CsAuC2 (No. 123)
functional: PET-OMat-S (machine-learned potential)
remark: without LO-TO splitting
top zone-centre optical mode: 1959 cm-1
expt.: highest zone-centre phonon = 1993 cm⁻¹ (powder, Raman)

Mo2Ru (I4/mmm)
functional: rMS-RPBEl
formation energy: 0.22 eV atom⁻¹

Pb4HgSe2Te3 (No. 160)
functional: HISS
theoretical energy gap: 1.10 eV

KHBr2 (No. 166), uniaxial [1-100] strain of -3.6%, laterally clamped
functional: HSE06 hybrid DFT
theoretical energy gap: 5.66 eV

Au3Al (No. 194)
functional: r2SCAN meta-GGA
formation energy: -0.19 eV atom⁻¹

HP1-SiS2, at p = 2 GPa
functional: PET-OMAD-S+D3(BJ) (machine-learned potential)
lowest q = 0 optical phonon frequency ν_opt (minus sign if imaginary): 102.0 cm-1

CoRu7 (No. 225)
functional: HSE06 hybrid DFT
density of states within about 0.2 eV of the Fermi energy: 0.785 states/eV per atom
G_VRH: 225.6 GPa
Young's modulus (Voigt–Reuss–Hill average): 555.8 GPa
elastic stiffness c11: 574.5 GPa
elastic stiffness c12: 231.2 GPa
elastic stiffness c44: 270.8 GPa

ordered AlP0.2As0.2Sb0.6 (No. 160)
functional: HSE06 hybrid DFT
theoretical energy gap: 1.01 eV

TiVW2 (No. 65)
functional: DFT (PBEsol)
bulk elastic modulus: 232 GPa

ordered TiIn0.5Ga0.5 (No. 123)
functional: r2SCAN meta-GGA
remark: without LO-TO splitting
top zone-centre optical mode: 262 cm-1

Cu2ZrS3 (C2/m)
functional: r2SCAN meta-GGA
theoretical direct gap E_g,dir: 0.713 eV

Sr2PtGe (No. 38)
functional: rSCAN
theoretical energy gap: 0.00 eV

Rb2MgSiS4 (I-42m)
functional: DFT (PBEsol)
remark: without LO-TO splitting
top zone-centre optical mode: 502 cm-1

LaRuZnB2 (I-4m2)
functional: r2SCAN meta-GGA
ρλ product along [001]: 17.16 10⁻¹⁶ Ω m²

TiMo2Al9 (No. 69)
functional: HSEsol
density of states within about 0.4 eV of the Fermi energy: 0.257 states/eV per atom

Hf2WIn (P4/mmm)
functional: DFT (PBEsol)
formation energy: -0.15 eV atom⁻¹